Simulation summary

compound  space group  case  theory  remark  result  measured
YCo2BSi  I4mm, no. 107  -  PBEsol  -  resistivity times mean free path, ρλ (in the basal plane) 17.04 10⁻¹⁶ Ω m²; resistivity times mean free path, ρλ (along c) 7.194 10⁻¹⁶ Ω m²; Poisson's ratio (Hill average) 0.210; longitudinal speed of sound in a polycrystal 6.952 km/s; transverse speed of sound in a polycrystal 4.212 km/s; elastic Debye temperature 596.3 K  -
NbTi2MoB4  Amm2  -  PBEsol  -  volume 10.4 Å³ per atom  -
Ba2ZrGeO6  P4/mmm, no. 123  -  rigid-ion Morse (force field)  -  volume 13.5 Å³ per atom  -
YIn2Ga2N5  Imm2, no. 44  -  PBEsol  -  calculated smallest direct gap 0.661 eV  -
barium difluoride  P-62m, no. 189  -  SCAN0  -  calculated band gap 9.57 eV  BaF2 (Fm-3m): band gap = 10.5 eV
SrCaSbI  R3m  -  HSE06  -  volume 37.8 Å³ per atom  -
LaY3Ag2  P4/mmm, no. 123  -  MACE-MPA-0 (machine-learned potential)  -  volume 27.8 Å³ per atom  -
HfZrSe3Te  P3m1, no. 156  (0001) biaxial strain, ε = +1%  LDA+SOC  -  density of states within about 0.2 eV of the Fermi level 0.203 states/eV per atom  -
silicon ditelluride  P21/c, no. 14  -  r2SCAN+D3(BJ)  -  lowest optical phonon at the zone centre (negative if imaginary) 41.90 cm⁻¹  -
CsSiH2  C2, no. 5  -  DD-r2SCANH  -  calculated band gap 4.09 eV  -
CuPt4  I4/m, no. 87  -  r2SCAN  -  lowest optical phonon at the zone centre (negative if imaginary) 98.46 cm⁻¹  -
BaAl2H2  P-3m1, no. 164  -  PBEsol+D3(BJ)  -  volume 16.8 Å³ per atom  -
cubic Rb2SiF6  Fm-3m  -  r2SCAN  without LO-TO splitting  highest zone-center phonon frequency 733 cm⁻¹  highest zone-centre phonon = 732 cm⁻¹ (powder, infrared absorption in Nujol mull)
La3SnO  Pm-3m, no. 221  (001) biaxial strain, ε = -0.8%  r2SCAN  -  density of states within about 0.2 eV of the Fermi level 0.927 states/eV per atom; energy relative to the unstrained cell 1.541 meV/atom; mean in-plane stress, positive in tension -1.224 GPa  -
RbPt2Se3  R-3m, no. 166  -  HSE06  -  calculated band gap 1.72 eV  -
K2MoCl4Br2  I4/mmm, no. 139  -  PET-OMat-S (machine-learned potential)  -  formation energy -1.47 eV per atom  -
selenium(IV) oxide  Fdd2, no. 43  -  PBEsol  -  lowest optical phonon at the zone centre (negative if imaginary) 24.45 cm⁻¹  -
Ba2SrNb2O8  R-3m  -  PBEsol  -  formation energy -2.94 eV per atom  -
ordered In0.5Al0.5S  C2/c, no. 15  -  HSE06  -  volume 25.7 Å³ per atom  -
CdInAsS  R3m  -  r2SCAN-L  -  calculated band gap 0.34 eV  -
Cu2InGaSe4  I-4, no. 82  uniaxial [110] strain of +2%  PBEsol  without LO-TO splitting  highest zone-center phonon frequency 231 cm⁻¹  -
MgGeTe2  R-3m, no. 166  -  optB88-vdW  -  bulk modulus 51 GPa  -
ZnIr2Ga  Fm-3m, no. 225  -  MACE-MPA-0 (machine-learned potential)  without LO-TO splitting  highest zone-center phonon frequency 199 cm⁻¹  -
LuScTe2BrCl  Pmm2, no. 25  (001) biaxial strain, ε = -1.5%  r2SCAN+D3(BJ)  -  energy relative to the unstrained cell 4.632 meV/atom; mean in-plane stress, positive in tension -1.643 GPa  -
Sc2GaSi2  P4/mbm, no. 127  -  optPBE-vdW  -  density of states within about 0.2 eV of the Fermi level 0.388 states/eV per atom  -
NiPt2B3  C2/m, no. 12  -  HISS  -  calculated band gap 0.00 eV  -
ScAgSSe  Cm, no. 8  -3% (010) biaxial strain, out-of-plane dimension fixed  PBEsol  -  energy relative to the unstrained cell 20.56 meV/atom; mean in-plane stress, positive in tension -5.929 GPa  -
AuGaSn  F-43m, no. 216  -  PET-OMAD-S (machine-learned potential)  -  elastic constant C11 84.45 GPa; elastic constant C12 70.82 GPa; elastic constant C44 -2.37 GPa  -
HfRhNiZn  I-4m2, no. 119  -  r2SCAN  -  resistivity times mean free path, ρλ (in the basal plane) 42.55 10⁻¹⁶ Ω m²; resistivity times mean free path, ρλ (along c) 5.781 10⁻¹⁶ Ω m²  -
CsRbHCl  R3m  -  LC-ωPBE  -  bulk modulus 11 GPa  -
Y2Ni2Te  P-6m2, no. 187  (0001) biaxial strain, ε = -2%  r2SCAN  -  lowest optical phonon at the zone centre (negative if imaginary) 87.71 cm⁻¹  -
Cs2PdH4  P42/mnm, no. 136  -  r2SCAN  -  lattice constant a 6.202 Å; lattice constant c 8.920 Å; density 3.642 g/cm³; mean distance to the nearest neighbour 2.079 Å; shortest distance from H to its first shell of neighbours 1.648 Å; longest distance from H to its first shell of neighbours 1.649 Å  -